Calculated properties

crystal	space group	case	method	remark	result	measured
CdSnO3	C2/m	(100) surface, 11.6 Å film	HSE06@PBE	-	electron affinity (EA) 6.1 eV	-
ZrO₂ (zirconium(IV) oxide)	-	(101)-oriented film, t ≈ 15 Å, outermost O atoms replaced with Se	r²SCAN+D3(BJ)	-	ionization potential (IP) 6.3 eV	-
KAgHN	R3m	-	DFT (PBE)	-	V/N 17 Å³/atom	-
monoclinic Sn₃SSe₅	Cm	2D slab, number of layers: 2	r²SCAN+D3(BJ)	-	computed minimum direct band gap 1.031 eV	bulk Sn3SSe5 (alloy, P-3m1): optical gap = 1.41 eV (300 K, piezoreflectance)
rhombohedral PbSiGe₂	R3m	-	DFT (PBE)	-	formation energy from the elements 0.2 eV per atom	-
beta-SrSi2	I41/amd	neutral Sr vacancy, 30-atom cell, Sr-rich	DFT (PBE)	-	formation enthalpy 3.3 eV	-
(001) FeSi-type RuGe surface	-	4.8 Å thick	DFT-LDA	-	work function 4.9 eV	-
monoclinic Bi₃SbTe₆	Pm	2D slab, 1-layer	PET-MAD-S 1.6+D3(BJ) (machine-learned potential)	-	cleaving energy 0.3 J m-2	-
tetragonal Zn₂SeS	P-4m2	neutral point defect V_{Se}, 32-atom cell, chemical potentials of the pure elements	PET-MAD-S 1.6 (machine-learned potential)	-	formation enthalpy 3.9 eV	-
monoclinic SnHgSe₂	Cm	2D slab, number of layers: 4	r²SCAN+D3(BJ)	doubtful	ionization potential (IP) 5.6 eV	-
CdZnSe2	R3m	(11-20) surface, 4.1 Å film	DFT (PBEsol)	-	nearest-neighbor distance averaged over all atoms 2.421 Å; z_max − z_min of the slab's atomic positions 2.703 Å; shortest interatomic contact 2.365 Å	-
(100) MnP-type iridium monosilicide surface	-	11.1 Å thick	DFT-LDA	-	work function 5.0 eV	IrSi (Pnma): work function = 5.08 eV (photoemission in UHV)
cubic sodium wolframate	-	-	HSE06@PBE	-	computed E_gap 6.5 eV	-
(100) titanium(IV) oxide-B surface	-	11.7 Å thick	r²SCAN+rVV10	-	ionization potential (IP) 7.9 eV	TiO2 (phase not stated): ionisation energy = 7.3 eV
GeSiC2	P-6m2	Bi substituting for Ge, 1 in 9	r²SCAN+D3(BJ)	-	total spin moment ms of the cell 1 μ_B; largest atomic spin magnetic moment 0.106 μ_B	-
monoclinic W₄S₇Se	Cm	point defect Cl_{S} (site 4 of 7), 1 in every 14 substituted	DFT-LDA	-	computed largest energy gap near the Fermi level 0.576 eV; computed energy gap between occupied and unoccupied states 0.000 eV	-
(10-10) trigonal Hf₂ZrC₃ surface	P-3m1	5.7 Å thick	WC	-	density of electronic states g(E) within roughly 0.2 eV on either side of the Fermi level 0.647 states/eV per atom	-
trigonal Hf₂Zr₂SnS₁₀	P-3m1	neutral point defect Zr_{Hf}, 45-atom cell, chemical potentials of the pure elements	DFT-LDA	doubtful: it includes the strain energy of another functional's geometry	formation enthalpy 0.0 eV	-
Ge2SiN4	Imma	Sb substituting for Ge (6-fold site), 1 in 8	DFT (PBEsol)	-	lattice parameter a 5.733 Å; lattice parameter b 5.819 Å; c 8.158 Å; ⟨d⟩ from the doped site to its 6 NNs 2.077 Å	-
(10-10) rhombohedral LiAg surface	R-3m	6.8 Å thick	DFT (PBEsol)	-	density of electronic states g(E) within roughly 0.2 eV on either side of the Fermi level 0.331 states/eV per atom	-
(010) orthorhombic Ga₂AlN₃ surface	Immm	8.3 Å thick	DFT (PBEsol)	-	ionization potential (IP) 4.6 eV	-
SrCaZr2Al8	R3m	Nb substituting for Zr (next to 12 Al, 1 Ca and 3 Zr), 1 in 8	r2SCAN meta-GGA	-	density of electronic states g(E) within roughly 0.4 eV on either side of the Fermi level 0.431 states/eV per atom	-
tetragonal IrRh₄Al₅	P4/m	point defect Ga_{Al} (next to 8 Rh), 1 in every 15 substituted	DFT (PBE)	doubtful: it includes the strain energy of another functional's geometry	substitutional energy 0.9 eV	-
orthorhombic AlB₂P₃	Cmc2₁	point defect Si_{Al}, 1 in every 12 substituted	r2SCAN meta-GGA	doubtful: it includes the strain energy of another functional's geometry	substitutional energy 1.6 eV	-